Ba2GaGeN (P21/m): calculated and measured properties

Volume
- calculated, HSE06 hybrid DFT: 27.01 Å³/atom
- calculated, r2SCAN meta-GGA: 27.04 Å³/atom
- calculated, r²SCAN+rVV10: 26.58 Å³/atom
- calculated, DFT (PBE): 27.44 Å³/atom
- expt.: 26.90 Å³/atom (diffraction)